Computed values

DFT-LDA gives ordered MgSiP₀.₅Sb₀.₅As in #5 (+1.5% isotropic strain within the (001) plane) a mean atomic volume of 24.3 Å³ per atom.
GGA-PBEsol predicts that HfCd in #129 has a mean atomic volume of 20.7 Å³ per atom.
HSE predicts that Hg4S3Se in I4/mmm (on the lattice of Cd4S3Se) has a minimum optical phonon frequency ω_min at the Γ point (imaginary modes negative) of 38.94 cm⁻¹.
HSE03 gives ZrSn₃S₃Se₅ in #156 (at the lattice parameters of TiSn₃S₃Se₅) a calculated band-gap energy of 0.88 eV.
GGA-PBEsol gives BaLa₂Ga₃ in #123 (at the lattice parameters of CaLa₂Ga₃) (remark: without LO-TO splitting) a highest-frequency Γ mode without LO–TO splitting of 142 cm⁻¹.
HSE predicts that AlSb (shear strain of +2.25% between the [110] and [001] directions) has a calculated band-gap energy of 1.65 eV. Measurements on unstrained AlSb (zincblende, F-43m) find a band gap of 1.6 eV (0 K).
GAM predicts that InGaBP₃ in #186 has a calculated band-gap energy of 0.27 eV.
MACE-MPA-0 (machine-learned potential) gives ScAlTa₂O₈ in #44 a shear modulus (VRH average) of 97.29 GPa, an E_VRH of 250.6 GPa, a Poisson's ratio (Hill) of 0.288, an isotropic aggregate VP of 6.927 km s⁻¹, a transverse wave speed cT in a polycrystalline solid of 3.781 km s⁻¹ and an elastic Debye temperature θD of 557.4 K.
GGA-PBEsol predicts that ZrAu in #123 (at the lattice parameters of TiAu) has a ρλ perpendicular to the c-axis of 5.324 10⁻¹⁶ Ω m² and a (ρλ)_c of 7.383 10⁻¹⁶ Ω m².
GLLB-SC predicts that InAlP2 in P3m1 (at 2 GPa) has a calculated Eg^dir of 2.785 eV. As measured, In0.5Al0.5P (zincblende random alloy, F-43m) has a smallest direct gap of 2.6 eV (film, low-temperature optical absorption).
GGA-PBEsol gives Tl₂HfCl₂Br₄ in #12 a calculated band-gap energy of 3.02 eV.
DFT-LDA gives ordered Sn₀.₄Si₀.₂Ge₀.₄ in #160 (pressurized to 8 GPa) a mean density of states in a window of roughly ±0.2 eV centred on EF of 0.117 states/eV per atom.